Calculated properties

At the r2SCAN meta-GGA level, GdZn3 (space group Pnma) shows a formation energy of -0.4 eV atom⁻¹.
At the r2SCAN meta-GGA level, the neutral Mo vacancy in Mo6AlGe (space group P-4m2) shows a change in net spin moment caused by a single vacancy of 0.00 Bohr magnetons.
According to r2SCAN meta-GGA, CoRu3 (space group P-6m2) has a formation energy of 0.1 eV atom⁻¹.
According to HSE06 hybrid DFT, Cu2ZnSnTe2Se2 (space group C2) has a computed direct band gap of 0.60 eV and a computed band-gap energy (incl. SOC) of 0.43 eV.
At the r2SCAN meta-GGA level, Ag2MgGeTe4 (space group I-4) shows a formation energy of -0.3 eV atom⁻¹.
At the HSE06 hybrid DFT level, Mg2CdS3 (space group Cmc2_1) shows a computed bandgap of 3.7 eV.
According to learned potential, on a structure that it relaxed and DFT didn't, the (010) surface plane of Fe3Al2Si3 (space group P-1) (slab: large) has an OH adsorption energy from a machine learning potential (structure relaxed with that potential, not DFT) of -1.10 eV, a ΔE_F* (MLFF energy and relaxation, not DFT-relaxed) of -1.078 eV and a H2O adsorption energy from a machine learning potential (structure relaxed with that potential, not DFT) of -0.49 eV.
According to DD-r2SCANH with spin-orbit coupling, Sr3Si2As4 (space group C2/c) has a computed bandgap of 1.8 eV.
At the a hydrogen-like model (on r2SCAN's band mass) level, a Ge-on-B substitution in NaB3 (space group P4/mbm) (remark: a hydrogen-like estimate) shows a donor CTL below the CB minimum of 0.09 eV and a deepest defect level measured from the nearest band edge of 0.09 eV.
According to r2SCAN+rVV10, GdRhTe (space group Pnma) has a shear modulus of 37 GPa and an E-modulus of 99 GPa.
According to r2SCAN meta-GGA, the (311) surface plane of spinel CdAl2O4 (remark: may be polar) has a surface energy per unit area of 1.5 J/m^2.
According to r2SCAN meta-GGA, LaRhGa3 (space group I4mm) has a shear modulus of 33 GPa and an E-modulus of 88 GPa.
As measured, Cu3PSe4 (Pmn21) has a band gap of 1.35 eV (optical band gap). According to HSE06 hybrid DFT, Cu3PSe4 (space group Pmn2_1) has a computed direct band gap of 1.07 eV and a computed band-gap energy (incl. SOC) of 1.01 eV.
According to PBE0, Ca6TiO8 (space group Fm-3m) has a computed bandgap of 6.0 eV.
At the r2SCAN meta-GGA level, PrThN2 (space group P4/mmm) shows an equilibrium crystal shape (ECS) elongation of 1, an equilibrium morphology flatness of 1.02, a Wulff area fraction of the main facet family of 59 %, an area-averaged γ of the equilibrium crystal shape (ECS) of 1.06 J/m^2, an E_form (5 nm NP) of -1.485 eV atom⁻¹ and a Wulff crystal sphericity of 0.83.
At the HSE06 hybrid DFT level, CaTi2O5 (space group Pmmn) shows a computed direct band gap of 4.83 eV.
According to r2SCAN meta-GGA, Fe5Ni6Ge (space group Immm) has a net spin moment of 1.5 μ_B/atom.
At the r2SCAN meta-GGA level, LiCu2PS4 (space group I-42m) shows a computed bandgap of 1.9 eV.
At the r2SCAN meta-GGA level, CaPdSn2 (space group Cmcm) shows a density of 6.86 g/cm3, an energy relative to competing phases of -11 meV/atom, a cohesive energy Ec of 3.84 eV atom⁻¹ and a total density of states (TDOS) at EF of 0.31 per eV per atom.
At the r2SCAN+U level, Ra7Ca2Mn3V2O20 (space group R-3m) shows a K0 of 91 GPa.
According to r2SCAN meta-GGA, NbVO5 (space group P4/nmm) has a density of 3.96 g/cm3, an energy relative to competing phases of 8 meV/atom and a cohesive energy Ec of 6.33 eV atom⁻¹.
At the r2SCAN meta-GGA level, the neutral O vacancy in pyrochlore Bi2Sn2O7 (space group Fd-3m) (under oxygen-rich conditions) shows a formation enthalpy of 3.3 eV.
According to HSE06+D3, BaHgO2 (space group R-3m) has a computed bandgap of 4.0 eV.
At the r2SCAN+rVV10 level, K6OTe2 (space group P-3m1) shows a K0 of 20 GPa.